WMoO6, sheet by HSEsol (remark: doubtful) => ionization energy 9.9 eV
FeAsS [P21/c], +2.25% shear strain between [100] and [010] by DFT-PBEsol => mean NN distance 2.223 Å, shortest S–neighbor distance in the first coordination shell 2.150 Å, distance from sulfur to the furthest atom in its first coordination sphere 2.403 Å
orthorhombic BN (boron nitride) [Fmm2], at a pressure of 1 GPa by DFT (LDA) => lowest zone-center optical phonon frequency (negative if imaginary) 748.1 cm^-1
orthorhombic HfCoRuSi2 [Cmme] by PET-OMat-S (machine-learned potential) => lowest zone-center optical phonon frequency (negative if imaginary) 67.62 cm^-1
TiZrBi2Br2, 2D sheet by MS2 => net spin moment 0.1 μB/atom
orthorhombic Nb3TaO8 [C222], ε_biax = -2% in the (100) plane by DFT-PBEsol (remark: doubtful) => electronic density of states near the Fermi level (within about 0.4 eV) 0.202 states/eV per atom
tetragonal Ba2Zn3As2O2 [I4/mmm], ε_biax = +1.5% in the (100) plane by PBEsol+D3 => volume 19 Å^3/atom
Si5Ge4Sn [R3m], +1.6% biaxial strain in the (0001) plane by rev-vdW-DF2 => electronic density of states near the Fermi level (within about 0.2 eV) 0.052 states/eV per atom
low cristobalite (silica) by DFT-PBE => calculated minimum direct band gap 5.528 eV [experiment: SiO2 (P42/mnm): optical gap = 8.75 eV (single crystal, 290 K, optical absorption threshold)]
trigonal LaYO3 (lanthanum yttrium oxide) [P3m1], lattice parameters set to LaScO3 values by DFT-PBE (remark: without LO-TO splitting) => maximum zone-center phonon frequency (no LO-TO splitting) 504 cm^-1
orthorhombic InGa2AlSb4 [Pmm2], ε_biax = -2.25% in the (100) plane by DFT-PBEsol => a 4.475 Å, lattice parameter b 4.309 Å, c 12.16 Å, crystallographic density D_x 5.442 g/cm3, mean NN distance 2.647 Å, shortest Sb–neighbor distance in the first coordination shell 2.624 Å
orthorhombic CoPt3Ni2Cu6 [Pmm2], ε_biax = +2.4% in the (100) plane by PET-OMat-S (machine-learned potential) => E_strain 12.57 meV/atom, average in-plane stress (σ_xx + σ_yy)/2 (tensile > 0) 6.534 GPa
hexagonal TiCrN2 [P-6m2], at a pressure of 4 GPa by DFT-r2SCAN => net spin moment 0.5 μB/atom
orthorhombic CuBiSCl2 [Cmcm] by PBE+D3 (remark: doubtful: it includes the strain energy of another functional's geometry) => ΔE_f -0.7 eV atom⁻¹
orthorhombic Zr3NbTi4Si8 [Pmm2], ε_biax = +0.8% in the (001) plane by DFT-PBE => calculated band gap 0.0 eV
tetragonal rutile tin dioxide, ε_biax = -1% in the (110) plane by AM05 => lowest zone-center optical phonon frequency (negative if imaginary) 92.66 cm^-1
zinc-blende CdSe [F-43m], +2% biaxial strain in the (001) plane, other dimensions held by bond-order (force field) (remark: without LO-TO splitting) => maximum zone-center phonon frequency (no LO-TO splitting) 214 cm^-1 [experiment: unstrained CdSe (zincblende, F-43m): zone-centre TO phonon = 169 cm⁻¹ (300 K)]
trigonal WSSe [P-3m1], ε_biax = -1.2% in the (0001) plane by r²SCAN+rVV10 => calculated band gap 0.8 eV [experiment: WSSe (P3m1): optical gap = 1.89 eV (film, 1 layer, 4 K, reflectance contrast and photoluminescence)]
Ba3Ti2SnO9 [Amm2] by LDA+U => calculated minimum direct band gap 2.668 eV
HfV2TiO8 [Cmm2], on the lattice of HfNb2TiO8 by PW91 => electronic density of states near the Fermi level (within about 0.4 eV) 0.403 states/eV per atom, spin polarization ratio near the Fermi energy 97.73 %, largest local magnetic moment (spin contribution) 0.985 Bohr magnetons
trigonal Ga6N5P [P3m1] by DFT-r2SCAN => a 3.285 Å, c 16.29 Å, crystallographic density D_x 5.665 g/cm3, mean NN distance 1.982 Å
rhombohedral Ge3Si3N8 [R3] by RPBE (remark: doubtful: it includes the strain energy of another functional's geometry) => ΔE_f -0.2 eV atom⁻¹
hexagonal LiCaPb [P-6m2] by DFT-r2SCAN => volume 26 Å^3/atom [experiment: volume = 25.73 Å³/atom (293 K, diffraction)]
hexagonal WMoS4 [P-6m2], ε_biax = -1.2% in the (0001) plane by PBE+D3(BJ) => directionally averaged hole effective mass (harmonic mean) 0.729 m_0, E_strain 4.932 meV/atom, average in-plane stress (σ_xx + σ_yy)/2 (tensile > 0) -3.681 GPa
Cs2HgSe [Fm-3m] by PET-OMAD-S+D3(BJ) (machine-learned potential) => polycrystalline P-wave velocity 2.293 km/s, S-wave velocity of the polycrystalline material 1.232 km/s, Debye characteristic temperature from elastic data 125.5 K
perovskite RbMnF3 [Pm-3m], -1% biaxial strain in the (001) plane by DFT-PBEsol => net spin moment 0.0 μB/atom
orthorhombic Nb2O5 (niobium(V) oxide) [Pmm2], +1.6% biaxial strain in (010), no Poisson relaxation by DFT-PBEsol (remark: doubtful) => E_strain 9.671 meV/atom
monoclinic YInSc5N7 [Cm], +2% biaxial strain in (001), no Poisson relaxation by DFT-PBEsol => mean NN distance 2.244 Å, shortest Y–neighbor distance in the first coordination shell 2.360 Å, distance from yttrium to the furthest atom in its first coordination sphere 2.375 Å
monoclinic Pb8Se7Te [C2/m], ε_biax = -1% in the (100) plane by GFN1-xTB (tight binding) => E_strain 1.303 meV/atom, average in-plane stress (σ_xx + σ_yy)/2 (tensile > 0) -0.823 GPa
cubic KTaO3 (KTO) [Pm-3m], uniaxially strained by -4.5% along [111] by rVV10 => calculated minimum direct band gap 2.538 eV [experiment: unstrained KTaO3 (Pm-3m): smallest direct gap = 4.15 eV (295 K, spectroscopic ellipsometry)]
orthorhombic MgCoO2 [Pmn2_1] by DFT-r2SCAN (remark: not the ground state) => net spin moment 0.8 μB/atom
cubic FeS (iron(II) sulfide) [F-43m] by LDA (VWN) => net spin moment 0.0 μB/atom